Simulation summary

When trigonal Na₃Sb(AsF₆)₂F₆ (space group #149) is calculated with r²SCAN, the formation energy is -2.63 eV atom⁻¹.
Measurements on PdTe (P63/mmc) find a formation enthalpy of -39 kJ/mol (298 K). We ran r²SCAN+rVV10 on kotulskite (PdTe) (space group #194) and found that its formation energy is -0.36 eV atom⁻¹.
When orthorhombic YSc₂Se₃Cl₃ (space group #59) is calculated with r²SCAN+rVV10, the formation energy is -2.26 eV atom⁻¹.
Experimentally, PdIn (Pm-3m) has a formation enthalpy of -122.8 kJ/mol, or -0.6364 eV/atom (powder, 320 K, liquid-tin solution calorimetry). When PdIn (space group Pm-3m) is calculated with r²SCAN, the formation energy is -0.57 eV atom⁻¹.
When In2Si3B2O10 (space group Fdd2) is calculated with r²SCAN, the formation energy is -2.47 eV atom⁻¹.
When Na3YF6 (space group R3) is calculated with r²SCAN, the formation energy is -3.53 eV atom⁻¹.
When tetragonal ZrGeTe (space group #129) is calculated with r²SCAN, the formation energy is -0.89 eV atom⁻¹.
When LiNi2FeO4 (space group I4/mmm) is calculated with r²SCANh, the formation energy is -1.74 eV atom⁻¹.
We ran r²SCAN+U+rVV10 on orthorhombic Ba₃NiO₄ (space group #71) and found that its formation energy is -2.41 eV atom⁻¹.
In experiments on Li2Te (Fm-3m), the formation enthalpy is -85 kcal/mol, or -1.23 eV/atom (298 K). When cubic Li₂Te (space group #216) is calculated with HSE, the formation energy is -1.02 eV atom⁻¹.
We ran r²SCAN+rVV10 on BaMo3As3 (space group P63/m) and found that its formation energy is -0.56 eV atom⁻¹.
As measured, Ca3MgSi2O8 (P21/c) has a formation enthalpy of -4537 kJ/mol (merwinite, 298 K). We ran r²SCAN on Ca3MgSi2O8 (space group P21/c) and found that its formation energy is -3.25 eV atom⁻¹.
We ran r²SCAN on triclinic Er₅Sc₁₁O₂₄ (space group #2) (ISPIN = 1) and found that its formation energy is -3.88 eV atom⁻¹.
When Ni2Zn2Al (space group I4/mmm) is calculated with r²SCAN, the formation energy is -0.39 eV atom⁻¹.
When K2Na(BF4)3 (space group P213) is calculated with r²SCAN+rVV10, the formation energy is -3.21 eV atom⁻¹.
We ran r²SCAN on tetragonal Nb₅Pd₄P₄ (space group #87) and found that its formation energy is -0.82 eV atom⁻¹.
We ran r²SCAN+rVV10 on tetragonal NbNBr₂ (space group #100) and found that its formation energy is -0.68 eV atom⁻¹.
When CaGe3Sb3Te (space group P4/mmm) is calculated with r²SCAN, the formation energy is -0.16 eV atom⁻¹.
When tetragonal TaSb (space group #109) (ISPIN = 1) is calculated with r²SCAN, the formation energy is 0.02 eV atom⁻¹.
Measurements on CuSe (P63/mmc) find a formation enthalpy of -39.6 kJ/mol (at 298 K, by calorimetry). When CuSe (space group P-6m2) is calculated with r²SCAN, the formation energy is -0.18 eV atom⁻¹.
We ran r²SCAN on cubic NiBeAs (space group #216) and found that its formation energy is -0.27 eV atom⁻¹.
We ran r²SCAN on K2SiOTe2 (space group P21) and found that its formation energy is -1.47 eV atom⁻¹.
We ran r²SCAN on tetragonal CePtN (space group #129) and found that its formation energy is -1.22 eV atom⁻¹.
We ran r²SCAN on Li3AgAl4Te8 (space group P-4) and found that its formation energy is -0.75 eV atom⁻¹.
When triclinic NbO₂(CNO) (space group #1) is calculated with r²SCAN+rVV10, the formation energy is -1.17 eV atom⁻¹.
When orthorhombic Pt₃Sb₂ (space group #72) is calculated with r²SCAN, the formation energy is -0.38 eV atom⁻¹.
When trigonal Tl₂CdSe₂ (space group #164) is calculated with r²SCAN+rVV10, the formation energy is -0.51 eV atom⁻¹.
We ran r²SCAN on trigonal Li₂SmCuAs₂ (space group #156) and found that its formation energy is -1.01 eV atom⁻¹.
As measured, Zn(NO3)2 (Pa-3) has a formation enthalpy of -483.7 kJ/mol (298 K). When Zn(NO3)2 (space group R-3) is calculated with r²SCAN+rVV10, the formation energy is -0.64 eV atom⁻¹.
When YCuSi (space group P63/mmc) is calculated with DFT-LDA, the formation energy is -0.73 eV atom⁻¹.
When trigonal ZrSe₂ (space group #164) (ISPIN = 1) is calculated with r²SCAN, the formation energy is -1.47 eV atom⁻¹.
When hexagonal LaIr₂In₆Ga₃ (space group #191) is calculated with GGA-PBEsol, the formation energy is -0.35 eV atom⁻¹.